DFT (r2SCAN) gives Sr2Mn2NiAs2O2 (I4/mmm) a volume of 17.2 Å³ per atom. DFT (r2SCAN) gives columbium carbide (P63/mmc, #194) a volume of 11.2 Å³ per atom. Experimentally, NbC (Fm-3m) has a volume of 11.16 Å³/atom (diffraction). DFT (r2SCAN) predicts that RbNa2ScF6 (R3c, #161) has a volume of 14.8 Å³ per atom. DFT (r2SCAN) predicts that Hg7F13 (I4/mmm) has a volume of 14.7 Å³ per atom.